{"formula": "KNbMo₂Si₆N₁₂", "sg": "P6̄2m, no. 189", "xc": "r2SCAN", "ΔH_f [eV/atom]": -1.16}
{"formula": "Rb₆PdGe₄Cl₂₄", "sg": "C2/m, no. 12", "xc": "the Bethe-Salpeter equation (on r²SCAN's bands)", "S_1 exciton binding energy (BSE) [eV]": 2.410, "splitting between the lowest singlet and the first non-dark singlet [meV]": 1979, "exciton singlet–triplet splitting [meV]": 549.8}
{"formula": "(BF₃)₃(OF₂)₂", "sg": "C2, no. 5", "xc": "r²SCAN+rVV10", "V/N [A^3/atom]": 12.8}
{"formula": "Sr-Ca-Sn compound SrCaSn", "sg": "F4̄3m, no. 216", "xc": "r2SCAN", "B_0 [GPa]": 30}
{"formula": "Ti-Hg-Cd compound Ti₃HgCd", "sg": "I4mm, no. 107", "case": "start: r²SCAN", "xc": "G0W0@r²SCAN", "hot-electron lifetime at 2 eV (G0W0) [fs]": 3.3, "G₀W₀ IMFP for 2 eV electrons [nm]": 0.7, "G0W0 quasiparticle lifetime of holes 2 eV below the Fermi level [fs]": 3.3, "hot-hole inelastic mean free path λ_h at 2 eV from one-shot GW [nm]": 1.1, "G₀W₀ IMFP for 5 eV electrons [nm]": 0.6}
{"formula": "NbWC2", "sg": "Pmm2", "xc": "r2SCAN", "remark": "the magnetic order is undecided", "magnetic moment [μB/atom]": 0.07}
{"formula": "HfTi₂B₆ (hafnium titanium boride)", "sg": "P6/mmm, no. 191", "xc": "r²SCAN+rVV10", "calculated density [g cm⁻³]": 7.00, "decomposition energy (negative if stable) [meV atom⁻¹]": 11, "cohesive energy per atom [eV/atom]": 7.15, "density of states at the Fermi energy [per eV per atom]": 0.12}
{"formula": "Ti₅Ge₃O₁₆", "sg": "P4̄m2, no. 115", "xc": "r²SCAN+U", "V/N [A^3/atom]": 11.1}
{"formula": "CsAlSn₄Ge (cesium aluminum tin germanide)", "sg": "Fdd2, no. 43", "xc": "r2SCAN", "elastic shear modulus [GPa]": 16, "Young's modulus [GPa]": 42}
{"formula": "AlN (aluminum nitride)", "sg": "Pnnm, no. 58", "xc": "HSE06", "calculated direct band gap [eV]": 5.43, "measured": "AlN (F-43m): smallest direct gap 5.93 eV (film, spectroscopic ellipsometry)"}
{"formula": "CaRh₂O₄ (calcium rhodium oxide)", "sg": "P4₁22, no. 91", "xc": "HSE06", "calculated band gap [eV]": 3.29}
{"formula": "K₆(XeO₆)(O₂)", "sg": "P1̄, no. 2", "xc": "r2SCAN", "calculated density [g cm⁻³]": 3.11, "decomposition energy (negative if stable) [meV atom⁻¹]": 113, "cohesive energy per atom [eV/atom]": 2.76}